According to MACE-MPA-0 (machine-learned potential), WIrO4 (Pmmm) (+0.5% uniaxial strain along [100]) (remark: doubtful: it relaxed to a cell whose proportions differ from the given one's by over 8%) has a volume of 11.7 Å³ per atom.
At the DFT (PBEsol) level, InAl3N4 (Pm) shows a calculated band gap of 2.07 eV.
According to r2SCAN meta-GGA, Ga3P2Sb (I-4m2) has a calculated band gap of 0.89 eV. As measured, Ga3P2Sb (alloy, F-43m) has a band gap of 1.65 eV (film).
At the r2SCAN meta-GGA level, TaRuIrCo (Pmmm) (-1.5% biaxial strain in the (100) plane) shows a longest distance from Ir to its first shell of neighbours of 2.696 Å and a strain normal to the (100) plane of 1.634 %.
At the DFT (PBE) level, ZnGeNAs (P3m1) (at 7.5 GPa) shows a change in volume of -7.806 %.
According to WC, Au3AsS3 (R3c) has a calculated band gap of 1.17 eV.
According to PBE+D3(BJ), SnMgO2 (P2_1/m) (-1% biaxial strain in the (001) plane) has a volume of 15.9 Å³ per atom.
According to HSE06 hybrid DFT, ScCa2TaO6 (Pmm2) (on the lattice of ScPb2TaO6) has a calculated smallest direct gap of 4.479 eV.
At the MS2 level, bcc arsenic shows a volume of 17.8 Å³ per atom. In the lab, As (R-3m) shows a volume of 21.53 Å³/atom (diffraction).
At the EAM (force field) level, Fe4Co3Ni (P4/mmm) shows a volume of 11.4 Å³ per atom.
According to PET-OMat-S (machine-learned potential), Co3NiSi8 (C2/m) has a volume of 12.8 Å³ per atom.
At the PET-OMat-S (machine-learned potential) level, In2AsAlN4 (Pm) shows a bulk modulus of 109 GPa.
At the PBE+D3(BJ) level, In3GaSe3S (P3m1) (-1.5% biaxial strain in the (0001) plane) shows a lowest optical phonon at the zone centre (negative if imaginary) of 18.71 cm⁻¹.
At the DFT (PBE) level, Ag2Tl2AsCl (Pmn2_1) (+1% uniaxial strain along [001]) shows a longest distance from Ag to its first shell of neighbours of 2.721 Å and a mean transverse strain of -0.675 %.
According to DFT (PBEsol), AlSc4N5 (I4/m) has a bulk modulus of 217 GPa.
According to DFT (PBEsol), Y2PF3 (Cmmm) (at 2 GPa) has a hole mass (harmonic mean over directions) of 1.949 m_e.
At the rev-vdW-DF2 level, Sc6Se2Te7 (C2/m) (remark: doubtful) shows a mean electron mass of 0.49 electron masses.
According to r2SCAN meta-GGA, zirconium disilicide (Fddd) has a density of states within about 0.2 eV of the Fermi level of 0.308 states/eV per atom and an energy relative to the Cmcm structure of 131.1 meV/atom.
According to DFT (PBEsol), Mg5ZnO6 (Cmmm) (at 2.5 GPa) has a calculated smallest direct gap of 3.933 eV.
According to PBE+U, Ba5Mn3O10 (I4/mmm) has a lattice constant a of 5.527 Å and a lattice constant c of 18.97 Å.
At the SevenNet-0+D3(BJ) (machine-learned potential) level, cesium strontium iodide (Pm-3m) shows an energy of formation of -1.93 eV per atom.
At the DFT (PBE) level, Ge3Si (P6_3mc) shows a volume of 22.8 Å³ per atom.
According to DFT (PBEsol), bismuth tungsten oxide (Cmce) has a volume of 13.4 Å³ per atom. In the lab, Bi2WO6 (Pca21) shows a volume of 13.55 Å³/atom (diffraction).
At the PBE0@PBE level, Al4PAs3 (Cm) (-1.5% biaxial strain in the (001) plane) shows a calculated band gap of 2.90 eV.
At the DFT (PBE) level, Au2MnSnS4 (I-42m) shows a net moment of 0.58 μB per atom.
According to GW (G0W0 from PBEsol), CuPt-type InAlP2 has a calculated band gap of 1.96 eV. In the lab, Al0.5In0.5P (alloy, F-43m) shows a smallest direct gap of 2.61 eV (film, 6e+17 carriers per cm³, p-type cladding layer in laser structure, photoreflectance).
According to DFT-LDA, In2AlAsSb2 (Imm2) (-4.5% biaxial strain in the (001) plane, other dimensions held) (remark: without LO-TO splitting) has a top optical phonon of 356 cm⁻¹.
According to HSEsol, YScSi2O7 (C2) (+0.8% biaxial strain in the (100) plane) has a calculated smallest direct gap of 6.694 eV.
According to r2SCAN meta-GGA, InGa2As3 (P3m1) (remark: without LO-TO splitting) has a top optical phonon of 259 cm⁻¹.
At the r2SCAN meta-GGA level, Ca2OsGaO6 (Fm-3m) (remark: not the ground state) shows a calculated band gap of 0.69 eV.
According to AM05, Sc3C2Cl (P-3m1) has a mean electron mass of 0.32 electron masses.
According to SevenNet-l3i5 (machine-learned potential), GaN (P63/mmc) (remark: doubtful: it includes the strain energy of another functional's geometry) has an energy of formation of -0.13 eV per atom. As measured, GaN (P63mc) has a formation enthalpy of -130 kJ/mol (a quantity whose measured values have been debated).